DFT results

When Mn$_{3}$FePdNi$_{3}$ [P4mm, No. 99] is calculated with MACE-MPA-0 (machine-learned potential) (remark: doubtful: it relaxed to a cell whose proportions differ from the given one's by over 8%; without LO-TO splitting), the top zone-centre optical mode is 234 cm⁻¹.

When C$_{6}$H$_{8}$N$_{2}$O$_{2}$ [P2$_{1}$/c, No. 14] (under 3 GPa pressure) is calculated with r²SCAN+D3(BJ) (remark: without LO-TO splitting), the top zone-centre optical mode is 3203 cm⁻¹.

When Ta$_{3}$Mo$_{4}$ [I4mm, No. 107] is calculated with EAM (force field) (remark: without LO-TO splitting), the top zone-centre optical mode is 222 cm⁻¹.

When KGe$_{6}$ [Cmcm, No. 63] is calculated with PET-OMat-S (machine-learned potential) (remark: without LO-TO splitting), the top zone-centre optical mode is 237 cm⁻¹.

When Sc$_{5}$SiTe$_{4}$ [I4/m, No. 87] is calculated with PET-OMAD-S (machine-learned potential) (remark: without LO-TO splitting), the top zone-centre optical mode is 368 cm⁻¹.

We ran DFT (PBEsol) on V$_{2}$Ni$_{3}$Pd$_{3}$ [Fmmm, No. 69] (remark: without LO-TO splitting) and found that its top zone-centre optical mode is 277 cm⁻¹.

When In$_{4}$N$_{2}$AsSb [P3m1, No. 156] is calculated with MACE-MPA-0 (machine-learned potential) (remark: without LO-TO splitting), the top zone-centre optical mode is 481 cm⁻¹.

When YScAu$_{2}$Ge$_{2}$ [P3m1, No. 156] is calculated with PET-MAD-S 1.6 (machine-learned potential) (remark: without LO-TO splitting), the top zone-centre optical mode is 226 cm⁻¹.

When Lu$_{4}$CSe$_{3}$ [Cmmm, No. 65] is calculated with SevenNet-0 (machine-learned potential) (remark: without LO-TO splitting), the top zone-centre optical mode is 448 cm⁻¹.

We ran EAM (force field) on Co2PtCu [P4mm] (remark: without LO-TO splitting) and found that its top zone-centre optical mode is 287 cm⁻¹.

We ran HSE06 hybrid DFT on TiCrIr6 [P-6m2] (remark: without LO-TO splitting) and found that its top zone-centre optical mode is 276 cm⁻¹.

We ran DFT (PBEsol) on Fe$_{3}$Co$_{4}$Si [I4/mmm, No. 139] (remark: without LO-TO splitting) and found that its top zone-centre optical mode is 352 cm⁻¹.

We ran SevenNet-0 (machine-learned potential) on BiSO [I4/mmm, No. 139] (remark: without LO-TO splitting) and found that its top zone-centre optical mode is 446 cm⁻¹.

We ran MACE-MPA-0 (machine-learned potential) on LaRu$_{3}$Ni$_{2}$ [P6/mmm, No. 191] (remark: without LO-TO splitting) and found that its top zone-centre optical mode is 230 cm⁻¹.

When Zr$_{2}$Fe$_{3}$Ni [R$\bar{3}$m, No. 166] is calculated with EAM (force field) (remark: not the ground state; without LO-TO splitting), the top zone-centre optical mode is 394 cm⁻¹.

We ran PET-OMat-S (machine-learned potential) on NbRu$_{4}$Mo$_{5}$ [P4/mmm, No. 123] (remark: without LO-TO splitting) and found that its top zone-centre optical mode is 229 cm⁻¹.

When Sn$_{2}$BiGaSe$_{2}$S$_{3}$ [Cm, No. 8] is calculated with PET-OMat-S (machine-learned potential) (remark: without LO-TO splitting), the top zone-centre optical mode is 333 cm⁻¹.

When Ba$_{3}$Al$_{2}$Se$_{6}$ [I4/mmm, No. 139] is calculated with MACE-MPA-0 (machine-learned potential) (remark: without LO-TO splitting), the top zone-centre optical mode is 351 cm⁻¹.

We ran SevenNet-l3i5 (machine-learned potential) on Cu4Fe3Ni [P-4m2] (remark: without LO-TO splitting) and found that its top zone-centre optical mode is 236 cm⁻¹.

We ran r2SCAN meta-GGA on SiGe [P$\bar{3}$m1, No. 164] (remark: without LO-TO splitting) and found that its top zone-centre optical mode is 482 cm⁻¹. When Si0.5Ge0.5 (diamond-type random alloy, Fd-3m) is measured, the highest zone-centre phonon is 490 cm⁻¹ (film, 300 K, Raman scattering).

When CaPt$_{2}$ZnGe [P4/nmm, No. 129] is calculated with DFT (PBEsol) (remark: without LO-TO splitting), the top zone-centre optical mode is 261 cm⁻¹.

We ran DFT (PBEsol) on Ca$_{2}$Pd$_{6}$B [Fm$\bar{3}$m, No. 225] (remark: without LO-TO splitting) and found that its top zone-centre optical mode is 523 cm⁻¹.

When C$_{4}$F$_{12}$O$_{5}$Sb$_{2}$ [C2/c, No. 15] (under 3 GPa pressure) is calculated with rVV10 (remark: without LO-TO splitting), the top zone-centre optical mode is 1578 cm⁻¹.

We ran SevenNet-0 (machine-learned potential) on ScGeTaO$_{6}$ [P4$_{2}$nm, No. 102] (remark: without LO-TO splitting) and found that its top zone-centre optical mode is 786 cm⁻¹.